Ta2BP, (11-20) film, about 8 Å thick (on the ordered crystal's own axes) / r²SCAN+SOC / electronic density of states near the Fermi level (within about 0.2 eV) 0.496 states/eV per atom
PbHfNP in R3m / PBE+D3(BJ) / calculated band-gap energy 0.0 eV
anti-CdI2-type silver(I) oxide(11$\bar{2}$0), 7.7 Å film / DFT-r2SCAN / mean NN distance 2.261 Å / vertical distance between the film's topmost and bottommost nuclei 6.428 Å / shortest nearest-neighbor distance 2.225 Å
SrI2 in Pnma, (100) surface, 18.9 Å film / PBE+D4 / E$_{vac}$ − E$_{VBM}$ 6.3 eV
SnSeS(110) in No. 74, 13.5 Å film / PBE+D3(BJ) (remark: doubtful: it includes the strain energy of another functional's geometry) / surface energy σ 0.5 J/m2
In$_2$S$_2$Se(100) in No. 5, 14.8 Å film / r²SCAN+D3(BJ) (remark: doubtful: it includes the strain energy of another functional's geometry) / surface energy σ 0.5 J/m2
TiTaAl$_2$ in No. 47 / DFT-PBEsol / polycrystalline shear wave velocity 3.141 km s⁻¹ / Debye temperature from elastic constants 413.3 K
NiAsSe$_3$ in No. 12 / r²SCAN+rVV10 (remark: doubtful: it includes the strain energy of another functional's geometry) / ΔH$_f$ -0.1 eV/atom
altaite (lead(II) telluride), point defect Bi$_\text{Te}$, 1 in 16 / DFT-r2SCAN (remark: doubtful) / total spin magnetic moment of the cell 0.056 μB / maximum spin magnetic moment on a single atom 0.014 μB
GaAlN$_2$(010) in No. 8, 4.8 Å film / DFT-PBE / electron affinity 3.9 eV
hafnium titanate in No. 119 / DFT-PBEsol / cell volume per atom 13 Å³/atom
Mn$_2$Fe$_2$Co(010) in No. 8, 3.6 Å film / DFT-PBEsol (remark: doubtful) / workfunction 4.2 eV
Te in C2 / SevenNet-l3i5 (machine-learned potential) / cell volume per atom 35 Å³/atom; vs lab value: Te (P3121): volume 33.94 Å³/atom (diffraction)
CoAs2 in P21/c, (001) surface, 5.3 Å film / DFT-PBE / workfunction 4.3 eV
Ca$_4$P$_2$O(100) in No. 139, 4.5 Å film / PBE+D3(BJ) / electron affinity 1.8 eV
HfGa2-type TiAl$_2$(001), 12.1 Å film / EAM (force field) / surface energy σ 1.1 J/m2